Simulation summary

| Crystal | Space group | Case | Theory | Remark | Result | observed |
|---|---|---|---|---|---|---|
| Co3NiSi4 | R3 | - | DFT (PBE) | - | density of states within about 0.2 eV of the Fermi level 0.401 states/eV per atom | - |
| Nb2CTi | R-3m | - | LAK | doubtful: it includes the strain energy of another functional's geometry | formation energy -0.38 eV/atom | - |
| Al3As2Sb | I-4m2 | -1% biaxial strain in the (001) plane | r2SCAN meta-GGA | - | volume 24.7 Å³/atom | - |
| Cr2AgTe4 | Fd-3m | +0.5% biaxial strain in the (001) plane | PET-OMat-S (machine-learned potential) | - | volume 27.3 Å³/atom | unstrained Cr2AgTe4 (Fd-3m): volume 26.25 Å³/atom (diffraction) |
| stannite Cu2HgSnSe4 | I-42m | +3% uniaxial strain parallel to [001] | SevenNet-l3i5 (machine-learned potential) | - | volume 25.7 Å³/atom | unstrained Cu2HgSnSe4 (I-42m): volume 24.25 Å³/atom (diffraction) |
| chalcopyrite BeSiN2 | - | +1.6% uniaxial strain parallel to [001] | mBJ | - | computed band gap 5.02 eV | - |
| Au3Ag5 | Pm | +2% uniaxial strain parallel to [100] | EAM (force field) | - | energy relative to the unstrained cell 1.406 meV/atom; uniaxial stress, positive in tension 1.304 GPa | - |
| cristobalite-type GeO2 | P4_12_12 | ε_biax = -1% in the (001) plane | DFT (PBE) | - | energy relative to the unstrained cell 0.601 meV/atom; mean in-plane stress, positive in tension -0.432 GPa | - |
| AlBSb2 | R3m | - | SCAN | - | density of states within about 0.2 eV of the Fermi level 0.025 states/eV per atom | - |
| Pb2HfSnO6 | Fm-3m | - | DFT (PBE) | - | formation energy -1.90 eV/atom | - |
| Al2InGaO6 | R3 | - | MACE-MPA-0 (machine-learned potential) | - | formation energy -2.47 eV/atom | - |
| Ge2SbScS5 | P3m1 | - | MACE-MPA-0 (machine-learned potential) | doubtful: it includes the strain energy of another functional's geometry | formation energy -0.65 eV/atom | - |
| TaVC | P-3m1 | in the TaNbC lattice | SCAN | - | density of states within about 0.2 eV of the Fermi level 0.415 states/eV per atom | - |
| FeRu | Pm-3m | - | PET-OMat-S (machine-learned potential) | not the ground state | longitudinal speed of sound in a polycrystal 5.507 km/s; transverse speed of sound in a polycrystal 3.014 km/s; elastic Debye temperature 426.0 K | - |
| Ba5Ni4NO13 | Pm | - | PBE+U | - | largest spin moment on one atom 1.610 μB | - |
| cubic Laves phase Be2Cu | - | pressure: 9 GPa | PET-OMat-S (machine-learned potential) | - | volume 8.4 Å³/atom | - |
| Cs2RbCrF7 | Cmmm | - | PBE+U | - | lattice constant a 11.78 Å; lattice constant b 12.32 Å; lattice constant c 6.167 Å | - |
| Na3Ba3BiP2 | P-6 | +3.6% shear strain between [0001] and [11-20] | PET-MAD-S 1.6+D3(BJ) (machine-learned potential) | - | energy relative to the unstrained cell 3.330 meV/atom; shear stress 0.957 GPa | - |
| VNbCN | P3m1 | ε_biax = +3% in the (0001) plane | SCAN | - | computed band gap 0.00 eV | - |
| MgCd4O5 | R3m | - | MACE-MPA-0 (machine-learned potential) | - | volume 16.1 Å³/atom | - |
| CuAlCl4 | P2/m | -1.2% uniaxial strain parallel to [100] | DFT-LDA | doubtful: it includes the strain energy of another functional's geometry | energy relative to the unstrained cell -0.553 meV/atom | - |
| Ge2As2Te5 | P-3m1 | - | HSE03 | - | computed smallest direct gap 0.556 eV | - |
| SrAl2HfO6 | R32 | pressure: 12 GPa | DFT (PBEsol) | - | volume 9.6 Å³/atom | - |
| erniggliite (Tl2As2SnS6) | - | - | DFT (PBE) | - | volume 27.0 Å³/atom | volume 25.17 Å³/atom (diffraction) |
| rhombohedral Sb | R-3m | +2.25% biaxial strain parallel to (0001), zero out-of-plane strain | WC | - | lowest optical phonon at the zone centre (negative if imaginary) 82.19 cm⁻¹ | - |
| tetragonal K2SnBr6 | - | - | MACE-MPA-0 (machine-learned potential) | - | volume 36.3 Å³/atom | - |
| CuZn5Te6 | P3m1 | - | PET-OMat-S (machine-learned potential) | - | formation energy -0.39 eV/atom | - |
| Ge3Si | C2/m | ε_biax = -3% in the (001) plane | PET-MAD-S 1.6 (machine-learned potential) | - | volume 21.3 Å³/atom | - |
| Hg2ZnTe3 | Imm2 | +2% uniaxial strain along [010] | DFT-LDA | - | energy relative to the unstrained cell 1.911 meV/atom; uniaxial stress, positive in tension 0.979 GPa | - |
| AlTaCSi | R3m | - | PET-OMat-S (machine-learned potential) | - | bulk modulus 160 GPa | - |
| LaLuO3 | P3m1 | -2.4% biaxial strain parallel to (0001), zero out-of-plane strain | DFT (PBE) | doubtful | shortest distance from Lu to its first shell of neighbours 2.156 Å | - |
| ZrWTi2N4 | P-3m1 | - | DFT (PBE) | - | computed band gap 0.00 eV | - |